Calculated properties

## PbS, freestanding sheet
HSEsol results
computed maximum bandgap in the neighbourhood of the Fermi energy: 2.164 eV
computed energy of the lowest unoccupied state relative to the highest occupied state: 2.164 eV

## TiO₂ (001) (Pnma, No. 62), film thickness 4.5 Å
PBE results
ionization potential (IP): 6.35 eV
experiment: TiO2 (P42/mnm): ionisation energy = 7.57 eV (single crystal, (001) face, UPS work function plus XPS valence-band edge)

## NbBiCl (P3m1, No. 156), freestanding sheet, 3-layer-thick film
r²SCAN results
density of states N(E) averaged over approximately EF ± 0.2 eV: 0.511 states/eV per atom

## rock-salt AgCl (Fm-3m), (001) surface, 5.4 Å film
r2SCAN+rVV10 results
computed smallest direct gap: 2.694 eV
experiment: bulk AgCl (Fm-3m): smallest direct gap = 5.15 eV

## W₂MoSi₆ (100) (C2/m, No. 12), film thickness 11.8 Å
PBE results
vacuum work function: 4.75 eV

## Al5SbP3As (P1)
MACE-MPA-0 (machine-learned potential) results
B0: 85 GPa

## chalcopyrite MgSnAs₂ (110) (I4̄2d, No. 122), film thickness 10.8 Å
HSE06@PBE results
electron affinity χ: 4.13 eV

## SiGeO₄ (Cmmm, No. 65), substitutional Ga on the Ge site, 1/4 substitution
PBE results
lattice parameter a: 6.129 Å
lattice constant b: 6.256 Å
lattice parameter c: 2.809 Å
mean dopant–neighbour distance over the 6 closest atoms: 1.956 Å
per-atom volume change ΔV/V0: 1.242 %